{"compound": "CO2", "space_group": "R-3m", "system": "at 3 GPa", "measured": "CO2 (Pa-3) at ambient pressure: volume 14.82 Å³/atom (150 K, diffraction)", "method": "MACE-MPA-0+D3(BJ) (machine-learned potential)", "volume [A^3/atom]": 13}
{"compound": "Gd₃AlC", "space_group": "Pm-3m, #221", "method": "HSEsol", "volume [A^3/atom]": 24}
{"compound": "Mg₃NSb", "space_group": "Pm-3m, #221", "method": "DFT (r2SCAN)", "volume [A^3/atom]": 16}
{"compound": "Sr₂AgCuO₄", "space_group": "C2/m, #12", "method": "MACE-MPA-0 (machine-learned potential)", "volume [A^3/atom]": 15}
{"compound": "Lu₃Sb₂S", "space_group": "P-3m1, #164", "method": "HISS", "volume [A^3/atom]": 25}
{"compound": "Cu3Au-type VIr₃", "measured": "volume 13.83 Å³/atom (diffraction)", "method": "PET-MAD-S 1.6 (machine-learned potential)", "volume [A^3/atom]": 14}
{"compound": "Ag₂PbSTe₂", "space_group": "Cmc2₁, #36", "method": "DFT (PBEsol)", "volume [A^3/atom]": 30}
{"compound": "Pt₂Si₂SO₅", "space_group": "Cm, #8", "method": "rVV10", "volume [A^3/atom]": 15}
{"compound": "Sn₂TaSe₄Te₂", "space_group": "C2/m, #12", "method": "DFT (LDA)", "volume [A^3/atom]": 26}
{"compound": "SrNi₂Cd", "space_group": "R-3m, #166", "method": "MACE-MPA-0 (machine-learned potential)", "volume [A^3/atom]": 22}
{"compound": "Sn₂As₂Te₅", "space_group": "P-3m1, #164", "method": "r²SCAN+rVV10", "volume [A^3/atom]": 30}
{"compound": "Co₄Zn", "space_group": "I4/m, #87", "system": "at 12 GPa", "method": "DFT (r2SCAN)", "volume [A^3/atom]": 11}